## MnP-type PdSi (Pnma), (100) surface, 8.3 Å film
DFT (PBEsol) results
mean distance to the nearest neighbour: 2.403 Å
distance between the film's outermost nuclei: 7.270 Å
shortest distance between two atoms: 2.363 Å

## α-quartz GeO$_{2}$ (No. 154), (0001) surface, d$_{slab}$ = 9.5 Å
DFT (r2SCAN) results
remark: doubtful: it includes the strain energy of another functional's geometry
surface energy: 1.15 J/m2

## TaN (tantalum nitride) (No. 194), O at the N position ($\mathrm{O_{N}}$), substitution level 1/18
DFT (r2SCAN) results
density of states within about 0.4 eV of the Fermi level: 0.083 states/eV per atom

## ordered Sb$_{2}$Se$_{1.5}$Te$_{1.5}$ (No. 12)
DFT (PBE) results
lowest optical phonon at the zone centre (negative if imaginary): 26.25 cm⁻¹

## Si, (001) surface, d$_{slab}$ = 10.9 Å, hydrogen termination
DFT (PBE) results
theoretical band gap: 1.20 eV
experiment: bulk Si (diamond cubic, Fd-3m): band gap = 1.12 eV (300 K, absorptance spectroscopy with Tauc analysis)

## In$_{3}$PAsSb (No. 44), (010) surface, d$_{slab}$ = 8.7 Å
MACE-MPA-0 (machine-learned potential) results
surface energy: 0.43 J/m2

## NiAgAl$_{2}$ intermetallic (No. 166), (11$\bar{2}$0) surface, d$_{slab}$ = 5.6 Å
WC results
surface energy: 1.53 J/m2

## B32 ZnLi, (111) surface, d$_{slab}$ = 10.7 Å
DFT (PBE) results
surface energy: 0.68 J/m2

## ordered Ge$_{0.25}$Si$_{0.75}$ (No. 160), (11$\bar{2}$0) surface, d$_{slab}$ = 15.5 Å, hydrogen termination
r²SCAN+rVV10 results
electron affinity: 3.65 eV

## Ge (No. 194), (0001) surface, d$_{slab}$ = 17.4 Å
WC results
density of states within about 0.2 eV of the Fermi level: 0.372 states/eV per atom

## chalcopyrite ZnGeP$_{2}$, (110) surface, d$_{slab}$ = 9.7 Å
DFT (LDA) results
electron affinity: 4.77 eV
experiment: ZnGeP2 (I-42d): electron affinity = 3.58 eV

## Ti$_{5}$NiBPb$_{2}$ (No. 38)
MACE-MPA-0 (machine-learned potential) results
formation energy: -0.20 eV/atom